First-principles data

Calculations on C4H5N3Se (P-1) (at 1.5 GPa) with HISS yield a calculated smallest direct gap of 4.928 eV. Calculations on monoclinic Ag6Si2O7 (silver disilicate) (P2/c, No. 13) with SevenNet-0 (machine-learned potential) yield a volume of 14.1 Å³ per atom. When it is measured, the volume is 13.57 Å³/atom (diffraction).